DFT results

CaLaRhGe2 [C2/m, No. 12] | r²SCAN | modulus of rigidity 27.1 GPa | Young's modulus 72.0 GPa | Poisson's ratio (μ) 0.33 | density 6.10 g/cm^3 | hydrostatic bulk modulus 68.0 GPa | A^U 1.4
SrCaPt2Ga2 [P-3m1, No. 164] | r²SCAN | modulus of rigidity 20.1 GPa | Young's modulus 54.8 GPa | Poisson's ratio (μ) 0.36 | density 8.11 g/cm^3 | hydrostatic bulk modulus 52.6 GPa | A^U 1.3
TiOF2 [C2221, No. 20] | r²SCAN+rVV10 | modulus of rigidity 39.1 GPa | Young's modulus 96.6 GPa | Poisson's ratio (μ) 0.24 | density 3.50 g/cm^3 | hydrostatic bulk modulus 48.8 GPa | A^U 2.2 [observed: TiOF2 (cubic, Pm-3m): density = 3.09 g/cm³ (X-ray diffraction)]
TbFeO3 [Pnma, No. 62] | r²SCAN+U | modulus of rigidity 91.0 GPa | Young's modulus 237 GPa | Poisson's ratio (μ) 0.30 | density 7.69 g/cm^3 | hydrostatic bulk modulus 196 GPa | A^U 0.12 [observed: density = 7.66 g/cm³ (orthorhombic perovskite), bulk modulus = 181 GPa (orthorhombic perovskite, powder, synchrotron XRD in diamond anvil cell)]